Calculated properties

beryllium oxide (BeO) (No. 225) / Hartree-Fock / calculated band gap 20.07 eV; vs lab value: BeO (P63mc): band gap 10.6 eV
RuGa2 (Fddd) / HSE06 / calculated band gap 0.60 eV; vs lab value: band gap 0.36 eV (polycrystal, 95% dense, Arrhenius fit of resistivity above 500 K)
C8H12N4 (No. 2), uniaxial strain ∥ [001]: -1.2% / HSE06+D3 / calculated band gap 4.81 eV
magnesium cadmium selenide (MgCd5Se6) (No. 21) / HSE06 / calculated band gap 1.82 eV